Crystal & Symmetry & Method & Result & expt. \\
\hline
Ba₂Ta₂O₇ & Fd3̄m, No. 227 & r²SCAN & magnetization M 0.00 μ_B/atom & - \\
stannite CuZn₂GaSe₄ & I4̄2m, No. 121 & r²SCAN & bulk modulus B0 67 GPa & - \\
CrGa₄ & Pnnm, No. 58 & r²SCAN & maximum atomic magnetic moment μ_max 3.48 μB; net magnetization 0.00 T; abs(P(EF)) 0.00 %; energy of the lowest non-ferromagnetic order relative to the ferromagnetic state -165 meV per magnetic atom & - \\
Bi2Ga4O9 & Pbam & HSE & calculated direct band gap 4.22 eV & band gap 2.75 eV (powder) \\
SrMg₂Bi₂ & P3̄m1, No. 164 & r2SCAN+rVV10 & crystallographic density Dx 5.82 g/cm3; energy relative to the most stable decomposition products -105 meV/atom; cohesive energy 2.89 eV/atom & - \\
anti-Ruddlesden–Popper Ca₄As₂O & I4/mmm, No. 139 & AMSET (on r2SCAN's bands) & μe in the photovoltaic cell 62.3 cm² V⁻¹ s⁻¹; hole mobility μp in the solar cell 21.3 cm² V⁻¹ s⁻¹ & - \\
CaV₂O₅ & Pmmn, No. 59 & r²SCAN & enthalpy of formation -2.92 eV/atom & - \\
SrTe₃O₈ & P4₂/m, No. 84 & diffusion Monte Carlo on cohesion (with LDA's fixed nodes, against r2SCAN) & change in cohesive energy on going from DFT to diffusion QMC -0.25 eV/atom & - \\
PbCrO(BO3) & Pnma & HSE & enthalpy of formation -2.11 eV/atom & - \\
Ba₂Si₅N₈ & Pmn2₁, No. 31 & HSE & calculated direct band gap 4.13 eV & optical gap 3.98 eV (approximate) \\
BeSiAsP & I2₁2₁2₁, No. 24 & r²SCAN & modulus of rigidity 70 GPa; E-modulus 167 GPa & - \\
Sc₄SbTe₄ & I4/m, No. 87 & r²SCAN & crystallographic density Dx 5.35 g/cm3; energy relative to the most stable decomposition products 81 meV/atom; cohesive energy 4.37 eV/atom; DOS at EF 0.34 per eV per atom & - \\